{"formula": "GaPb", "sg": "R-3m", "case": "same cell size and shape as AlPb", "xc": "optB86b-vdW", "density of states within about 0.2 eV of the Fermi energy [states/eV per atom]": 0.444, "mean Fermi speed [10⁵ m/s]": 12.21}
{"formula": "RuNiGeSi", "sg": "Pm", "case": "on the lattice of CoNiGeSi", "xc": "PBEsol", "remark": "doubtful", "density of states within about 0.2 eV of the Fermi energy [states/eV per atom]": 0.223}
{"formula": "ZrWN2", "sg": "P-6m2", "xc": "PBEsol", "density of states within about 0.2 eV of the Fermi energy [states/eV per atom]": 0.209, "mean Fermi speed [10⁵ m/s]": 2.838}
{"formula": "MoCo3", "sg": "P-6m2", "case": "same cell size and shape as MoRu3", "xc": "PBEsol", "density of states within about 0.2 eV of the Fermi energy [states/eV per atom]": 1.232, "mean Fermi speed [10⁵ m/s]": 2.806, "spin polarization near E_F [%]": -44.82, "largest atomic spin magnetic moment [μB]": 1.822}
{"formula": "fcc Ga", "xc": "PBEsol", "density of states within about 0.2 eV of the Fermi energy [states/eV per atom]": 0.393, "mean Fermi speed [10⁵ m/s]": 16.10, "c11 [GPa]": 56.91, "c12 [GPa]": 60.72, "c44 [GPa]": 9.24}
{"formula": "NiMoP2", "sg": "P63/mmc", "case": "+2.4% uniaxial strain along [0001], other dimensions held", "xc": "PBEsol", "density of states within about 0.2 eV of the Fermi energy [states/eV per atom]": 0.322, "strain energy per atom [meV atom⁻¹]": 8.535, "σ (uniaxial, tension positive) [GPa]": 8.188}
{"formula": "Hf2NbTa2C5", "sg": "Imm2", "xc": "LDA", "density of states within about 0.2 eV of the Fermi energy [states/eV per atom]": 0.313}
{"formula": "Au3Pd4Sn2", "sg": "P-3m1", "xc": "SCAN", "remark": "doubtful", "density of states within about 0.2 eV of the Fermi energy [states/eV per atom]": 0.687}
{"formula": "MnFeGa", "sg": "P63/mmc", "xc": "PBE", "density of states within about 0.2 eV of the Fermi energy [states/eV per atom]": 1.084, "spin polarization near E_F [%]": -49.12, "largest atomic spin magnetic moment [μB]": 2.685}
{"formula": "Pt2AgZn", "sg": "Pmmm", "case": "+2% equibiaxial strain in (100), other strain components zero", "xc": "WC", "density of states within about 0.2 eV of the Fermi energy [states/eV per atom]": 0.363, "mean Fermi speed [10⁵ m/s]": 7.675}
{"formula": "Co2Ni3Cu2", "sg": "R3m", "xc": "AM05", "density of states within about 0.2 eV of the Fermi energy [states/eV per atom]": 1.066, "spin polarization near E_F [%]": -66.50, "largest atomic spin magnetic moment [μB]": 1.718}
{"formula": "MoN", "sg": "P63/mmc", "xc": "PBEsol", "density of states within about 0.2 eV of the Fermi energy [states/eV per atom]": 0.376, "Voigt–Reuss–Hill shear modulus [GPa]": 235.2, "Young's modulus (Voigt–Reuss–Hill average) [GPa]": 585.6, "c11 [GPa]": 653.0, "c12 [GPa]": 220.8, "c13 [GPa]": 225.6, "lab value": "MoN (P63mc): shear modulus 190 GPa (ultrasonic sound velocities)"}
{"formula": "Pb2HfRuO6", "sg": "P4mm", "case": "at a pressure of 10 GPa", "xc": "PBE", "density of states within about 0.2 eV of the Fermi energy [states/eV per atom]": 0.351, "spin polarization near E_F [%]": -13.43, "largest atomic spin magnetic moment [μB]": 0.987}
{"formula": "C54 TiSi2", "sg": "Fddd", "case": "at 3 GPa", "xc": "r2SCAN", "density of states within about 0.2 eV of the Fermi energy [states/eV per atom]": 0.336, "melting temperature [K]": 1870, "lab value": "TiSi2 (C54 orthorhombic, Fddd) at ambient pressure: melting point 1813 K"}
{"formula": "Pb3Si", "sg": "P-4m2", "xc": "PBE", "density of states within about 0.2 eV of the Fermi energy [states/eV per atom]": 0.292, "mean Fermi speed [10⁵ m/s]": 5.945}
{"formula": "ordered Ta0.5Nb0.5O2", "sg": "Cmmm", "xc": "PBEsol", "density of states within about 0.2 eV of the Fermi energy [states/eV per atom]": 0.483}